Simulation summary

| compound | symmetry | case | theory | result | expt. |
|---|---|---|---|---|---|
| LiZrPdAl | No. 215 | - | r²SCAN | V/N 16 Å3/atom | - |
| LaWO4 | No. 15 | +1% biaxial strain in the (010) plane | r²SCAN | mean density of states in a window of roughly ±0.4 eV centred on E_F 0.435 states/eV per atom; ΔE vs. the undeformed cell 1.998 meV per atom; average in-plane stress (σ_xx + σ_yy)/2 (tensile > 0) 2.243 GPa | - |
| Rh2Ni7 | No. 69 | - | SevenNet-l3i5 (machine-learned potential) | V/N 12 Å3/atom | - |
| BeZn2SeTe2 | No. 44 | - | SevenNet-0+D3(BJ) (machine-learned potential) | polycrystalline shear modulus in the Voigt-Reuss-Hill approximation 14.94 GPa; VRH Young's modulus 40.97 GPa; VRH Poisson's ratio 0.371; polycrystalline P-wave velocity 3.643 km/s; aggregate shear-wave velocity V_S 1.649 km/s; Debye temperature (elastic) 192.2 K | - |
| ilmenite-type CaSnO3 | - | +2.25% shear strain between [0001] and [1-100] | GGA-PBEsol | electron effective mass m* 0.37 m_0 | - |
| RuPt3 | P4/nmm | at 2.5 GPa | BEEF-vdW | mean density of states in a window of roughly ±0.2 eV centred on E_F 1.373 states/eV per atom | - |
| BaAg2SiS3Se | No. 4 | - | MACE-MPA-0 (machine-learned potential) | ΔE_f -0.9 eV atom⁻¹ | - |
| TaZn7 | No. 225 | - | OFR2 | V/N 15 Å3/atom | - |
| Ti2FeCo | No. 123 | on the lattice of Ti2FeIr | DFT-LDA | mean density of states in a window of roughly ±0.2 eV centred on E_F 1.004 states/eV per atom; average v_F 2.513 10⁵ m/s; spin polarization near the Fermi level 8.05 %; maximum spin magnetic moment on a single atom 0.443 μB | - |
| C14H12O8S4 | No. 2 | -0.5% uniaxial strain along [001] | r2SCAN+D3(BJ) | longest S–neighbour distance in the first coordination sphere 1.759 Å | - |
| AgAuCl4 | No. 12 | +3% uniaxial strain along [001] | HSE06+D3 | V/N 28 Å3/atom | unstrained AgAuCl4 (C2/c): volume 24.88 Å³/atom (diffraction) |
| V3IrNi3Si5 | No. 160 | - | r²SCAN | mean density of states in a window of roughly ±0.4 eV centred on E_F 0.425 states/eV per atom; spin polarization near the Fermi level 5.77 %; maximum spin magnetic moment on a single atom 0.982 μB | - |
| Sc5Co | No. 12 | -0.5% biaxial strain in the (001) plane | PET-OMat-S (machine-learned potential) | V/N 21 Å3/atom | - |
| Pd2CuGa | No. 123 | -0.8% biaxial strain in the (001) plane | GGA-PBEsol | frequency of the lowest Γ-point optical mode (negative values denote imaginary frequencies) 121.1 1/cm | - |
| Co3Si | No. 225 | - | WC | mean density of states in a window of roughly ±0.2 eV centred on E_F 1.240 states/eV per atom; average v_F 2.099 10⁵ m/s; spin polarization near the Fermi level -65.47 %; maximum spin magnetic moment on a single atom 1.442 μB | - |
| ordered Hf0.5Zr0.5O2 | No. 65 | +2.25% shear strain between [100] and [001] | GGA-PBEsol | calculated band-gap energy 3.6 eV | - |